First-principles data

compound & symmetry & lab value & functional & result \\
\hline
NO2 & P21/m & - & rev-vdW-DF2 & net magnetization 0.00 μB per atom \\
CrO$_4$Pb & No. 141 & CrO4Pb (monazite, monoclinic P21/n, P21/c): band gap = 2.3 eV (optical absorption) & HSE06 hybrid DFT & calculated direct band gap 2.68 eV \\